Simulation summary

Q: What does r²SCAN+rVV10 give for PaHTeS [R3m]?
A: The V/N is 22.3 Å³ per atom.

Task: estimate the r²SCAN+U result for ScZrV2O6 [P1].
Answer: V/N 11.3 Å³ per atom

Q: What does r²SCAN give for LiAu3Sn4 [P6_3mc]?
A: The V/N is 22.9 Å³ per atom.
Experimentally, it has a volume of 22.36 Å³/atom (diffraction).

Task: estimate the r²SCAN result for Y3SnCN [P-3m1].
Answer: V/N 19.7 Å³ per atom